In2GaN3 (space group P-3m1, trigonal), (0001) plane strained biaxially by +3% by MACE-MPA-0 (machine-learned potential) => average volume per atom 12.4 Å³/atom
NiAs-type SnCu by PET-OMAD-S (machine-learned potential) => average volume per atom 18.2 Å³/atom [observed: volume = 19.33 Å³/atom (diffraction)]
TaNbC2 (space group P4/mmm, tetragonal) by PBEsol => average volume per atom 11.0 Å³/atom
MgHgS2 (space group P-4m2, tetragonal), (001) plane strained biaxially by +1% by r²SCAN => average volume per atom 24.3 Å³/atom
HfCl2 (hafnium dichloride) (space group Fm-3m, cubic) by SevenNet-l3i5 (machine-learned potential) => average volume per atom 20.7 Å³/atom
AlB2-type magnesium diboride (space group P6/mmm, hexagonal) by PBE => average volume per atom 9.6 Å³/atom [observed: volume = 9.68 Å³/atom (diffraction)]
TaV2 Laves phase (space group Fd-3m, cubic) by PBE => average volume per atom 15.2 Å³/atom [observed: volume = 15.29 Å³/atom (diffraction)]
AlB2-type TaB2 (space group P6/mmm) by PBEsol => average volume per atom 9.0 Å³/atom [observed: volume = 8.81 Å³/atom (diffraction)]
TiTa3Al2C2 (space group P3m1, trigonal) by SevenNet-l3i5 (machine-learned potential) => average volume per atom 14.4 Å³/atom
Na2PbO2 (sodium plumbite) (space group I4/mmm, tetragonal) by PBEsol => average volume per atom 16.0 Å³/atom
LaIn3 (space group Pm-3m, cubic) by PET-OMAD-S (machine-learned potential) => average volume per atom 26.0 Å³/atom
BaGeF6 (barium hexafluorogermanate) (space group R-3m, rhombohedral) by PBEsol => average volume per atom 13.7 Å³/atom [observed: volume = 13.63 Å³/atom (diffraction)]
OsSe2 (osmium diselenide) (space group Pnnm, orthorhombic) by SCAN => average volume per atom 18.2 Å³/atom [observed: OsSe2 (Pa-3): volume = 17.52 Å³/atom (diffraction)]
antiperovskite Na3OCl, (001) plane strained biaxially by +0.5% by PBEsol => average volume per atom 18.2 Å³/atom [observed: unstrained Na3OCl (Pm-3m): volume = 18.18 Å³/atom (diffraction)]
CsRbH2 (space group P4/mmm, tetragonal) by PET-OMAD-S (machine-learned potential) => average volume per atom 28.5 Å³/atom
rock-salt strontium telluride by PBE => average volume per atom 38.0 Å³/atom
BaHgO2 (space group R-3m, rhombohedral) by SCAN => average volume per atom 24.0 Å³/atom [observed: BaHgO2 (P6322): volume = 20.59 Å³/atom (diffraction)]
PtCd (space group P4/mmm, tetragonal) by r²SCAN => average volume per atom 17.1 Å³/atom
δ-Al3Ni2 by PBEsol => average volume per atom 13.5 Å³/atom
half-Heusler ScNiBi by PBEsol => average volume per atom 19.5 Å³/atom
NbRh (space group P4/mmm, tetragonal) by LAK => average volume per atom 16.6 Å³/atom [observed: volume = 15.38 Å³/atom (diffraction)]
TaSiC2 (space group P-4m2) by PBEsol => average volume per atom 12.2 Å³/atom
Ru3Pt (space group P-6m2, hexagonal) by PBE => average volume per atom 14.3 Å³/atom
rock-salt HfN (space group Fm-3m), +2.4% biaxial strain in the (110) plane by PET-MAD-S 1.6 (machine-learned potential) => average volume per atom 12.0 Å³/atom [observed: unstrained HfN (Fm-3m): volume = 11.53 Å³/atom (diffraction)]
Zn2STe (space group P-4m2), +2.4% biaxial strain in the (001) plane by Stillinger-Weber (force field) => average volume per atom 24.6 Å³/atom
Ag2InGe (space group P4/mmm, tetragonal) by r2SCAN+rVV10+SOC => average volume per atom 18.8 Å³/atom
rock-salt tin selenide (space group Fm-3m, cubic) by PBEsol => average volume per atom 26.3 Å³/atom [observed: volume = 27.27 Å³/atom (diffraction)]
CaGa4 (space group Fmmm) by PET-OMAD-S (machine-learned potential) => average volume per atom 19.6 Å³/atom
gamma-CuBr (space group F-43m), at 0.5 GPa by PBE+D3 => average volume per atom 22.6 Å³/atom [observed: CuBr (F-43m) at ambient pressure: volume = 23.03 Å³/atom (diffraction)]
wurtzite CdS (space group P63mc), at 4 GPa by Stillinger-Weber (force field) => average volume per atom 23.4 Å³/atom [observed: CdS (P63mc) at ambient pressure: volume = 25.12 Å³/atom (diffraction)]
argutite (germanium dioxide), (001) plane strained biaxially by -2.4% by SCAN => average volume per atom 9.1 Å³/atom [observed: unstrained GeO2 (P42/mnm): volume = 9.26 Å³/atom (diffraction)]
antiperovskite Sc3AlC by LDA => average volume per atom 17.3 Å³/atom